DFT results

PET-OMat-S (machine-learned potential) run on GaAl2NAs2 in #156 finished: formation energy = -0.28 eV per atom
PBE+U run on Cr2Na3KF12 in #115 finished: largest spin moment on one atom = 2.000 μB
DFT (PBE) run on orthorhombic perovskite lanthanum scandate finished: calculated band gap = 3.92 eV [measured: band gap 6.0 eV (onset of optical conductivity)]
SevenNet-l3i5 (machine-learned potential) run on Zn3CdO4 in #8, (001) biaxial strain, ε = +2.25% finished: energy relative to the unstrained cell = 6.132 meV/atom, mean in-plane stress, positive in tension = 3.274 GPa
DFT (PBE) run on BiInAu4 in #187, at p = 8 GPa finished: density of states within about 0.2 eV of the Fermi level = 0.344 states/eV per atom
DFT (PBEsol) run on AlGa7Sb8 in #25, (001) biaxial strain, ε = -0.8% finished: calculated smallest direct gap = 0.149 eV
DFT-LDA run on titanium in #225 finished: volume = 16.2 Å³ per atom [measured: Ti (P63/mmc): volume 17.66 Å³/atom (diffraction)]
DFT (PBEsol) run on B4N3P in #8, (001) biaxial strain, ε = -1.5% finished: volume = 7.1 Å³ per atom
PET-OMAD-S (machine-learned potential) run on α-MgH2 in P42/mnm finished: energy relative to the Pbcn structure = 0.510 meV/atom
r2SCAN meta-GGA run on ZrHfGa2P4F2 in #44, at p = 8 GPa finished: calculated band gap = 0.00 eV
DFT (PBE) run on GaInAsSb in #25 finished: shear modulus (Hill average) = 26.09 GPa, Young's modulus (Hill average) = 65.79 GPa, Poisson's ratio (Hill average) = 0.261, Vickers hardness (empirical estimate) = 3.940 GPa, longitudinal speed of sound in a polycrystal = 3.898 km/s, transverse speed of sound in a polycrystal = 2.218 km/s
DFT (PBEsol) run on Fe4N in Pm-3m, no spin finished: density of states within about 0.2 eV of the Fermi level = 2.168 states/eV per atom, energy relative to the ferromagnetic start = 247.0 meV per Fe atom